According to r2SCAN+U, Li2CoAlO4 (P4122) has an E_form of -2.37 eV per atom.
At the PBEsol+DMFT at 600 K with a fixed double counting level, Ca2CoO5Ru (No. 9) (double counting: fixed, kelvin: 600) shows a proportion of states on the magnetic ions at the poorer edge of the DMFT band gap, defined as 0 if the gap is absent or set by a broad band of 0.0 %.
According to r2SCAN, NiGeTe (Pca21) has an ω_p,min over all directions of 1.54 eV, a highest Drude plasma frequency along any direction of 1.90 eV, an RMS Fermi velocity v_F,rms of 3.53 10⁵ m/s, a product of bulk resistivity and electron mean free path of 62.1 10⁻¹⁶ Ω m², a best-axis ρλ product of 51.5 10⁻¹⁶ Ω m² and a worst-axis ρλ product of 74.8 10⁻¹⁶ Ω m².
According to r2SCAN, Co9Cu2Ni6Y2 (No. 12) has a maximum on-site magnetic moment of 1.99 Bohr magnetons, an absolute DOS spin polarization at E_F of 55 % and an energy of the lowest non-ferromagnetic order relative to the ferromagnetic state of 98 meV per magnetic atom.
At the r2SCAN level, MoSi2-type Al2Os shows a shear modulus G of 157 GPa and a modulus of elasticity of 376 GPa.
At the r2SCAN level, FMnO3Sr2 (No. 129) shows a magnetization M of 0.00 μB/atom.
At the HSE06 level, Ba2ZnF6 (I4/mmm) shows a calculated minimum direct band gap of 8.12 eV.
At the r2SCAN+U level, O7PVZr (No. 146) shows a magnetization M of 0.00 μB/atom.
According to r2SCAN+U, Ba2VWO6 (P1) (remark: the magnetic order is undecided) has a maximum on-site magnetic moment of 2.03 Bohr magnetons and a μ_0M of 0.00 T.
At the r2SCAN level, ReO2 (Pbcn) shows a calculated minimum direct band gap of 0.61 eV.
At the r2SCAN level, LiFe2F6 (P321) shows an E_form of -2.68 eV per atom.
According to HSE06, AcTeI (P21/c) has a calculated bandgap energy of 2.60 eV.
At the r2SCAN level, MnNiAs (F-43m) shows a B_0 of 129 GPa.
At the r2SCAN level, VMo4AlC4 (R3m) (no spin) shows a V/N of 11.1 Å³ per atom.
At the r2SCAN+U+rVV10 level, LiMoO2 (No. 166) shows a mass per unit volume of 5.61 g/cm³ and an energy relative to competing phases of -34 meV/atom.
At the HSE06 level, MgO4Tl6 (No. 146) shows a calculated minimum direct band gap of 1.48 eV.
Experimentally, OSn (P4/nmm) has a band gap of 0.7 eV. According to r2SCAN+rVV10, OSn (No. 31) has a calculated bandgap energy of 1.66 eV.
According to r2SCAN, Os7Si (No. 187) (remark: the magnetic order is undecided) has a maximum on-site magnetic moment of 0.09 Bohr magnetons, a μ_0M of 0.06 T, an absolute DOS spin polarization at E_F of 11 % and an energy of the lowest non-ferromagnetic order relative to the ferromagnetic state of 0.5 meV per magnetic atom.
According to r2SCAN, GaO6OsSr2 (No. 65) has a mass per unit volume of 7.34 g/cm³, an energy relative to competing phases of 13 meV/atom and a cohesion energy of 5.44 eV per atom.
At the r2SCAN level, CuGdLi8 (No. 99) shows an E_form of 0.00 eV per atom.
According to r2SCAN+U, Co4O8Rb3 (No. 5) has a V/N of 17.3 Å³ per atom.
According to r2SCAN, Sc3Bi (P63/mmc) has a mass per unit volume of 6.05 g/cm³, an energy relative to competing phases of 122 meV/atom, a cohesion energy of 3.96 eV per atom and a density of states at the Fermi energy of 0.65 per eV per atom.
At the HSE06 level, Th2TaVN6 (P21/c) shows a calculated minimum direct band gap of 0.51 eV.
In the lab, O2U (Fm-3m) shows a shear modulus of 87.5 GPa (single crystal, 298 K, Voigt-Reuss-Hill average of ultrasonic single-crystal constants) and a Young's modulus of 192.9 GPa (ceramic, 298 K, density 10.37 g/cm3). At the r2SCAN+U level, O2U (No. 64) shows a shear modulus G of 87.3 GPa and a modulus of elasticity of 228 GPa.